First-principles data

Crystal, Space group, System, Theory, Longitudinal sound velocity vl (polycrystalline) [km/s], Polycrystalline shear wave velocity [km/s], Debye temperature ΘD from the average sound velocity [K], experimental value
cubic HfO2, -, -, SevenNet-l3i5 (machine-learned potential), 6.119, 3.223, 484.0, "HfO2 (P21/c): Debye temperature 484 K (polycrystal, from elastic constants, from sonic-resonance elastic moduli)"
zinc-blende AlP, "F-43m, no. 216", at the lattice parameters of GaP, SevenNet-0 (machine-learned potential), 7.417, 3.667, 445.1, unstrained AlP (F-43m): Debye temperature 687 K (300 K)
antiperovskite Ca3PbO, "Pm-3m, no. 221", -, GGA-PBEsol, 4.853, 3.055, 356.4, -
Co, "Fm-3m, no. 225", -, EAM (force field), 5.391, 2.609, 390.4, "Debye temperature 410 K (cubic); Co (hcp, P63/mmc): longitudinal speed of sound 5730 m/s (293 K), transverse speed of sound 3037 m/s (polycrystal)"